| Crystal | Symmetry | System | lab value | Theory | Remark | Electron affinity χ [eV] |
|---|---|---|---|---|---|---|
| MnSbSe2Br | Pnma | (010) surface, 7.9 Å film | - | HSE06 | not the ground state | 3.84 |
| GeS | P3m1 | sheet, 2 layers | GeS (Pnma): electron affinity = 4.11 eV (photoemission ionisation energy minus band gap) | LDA | doubtful | 5.09 |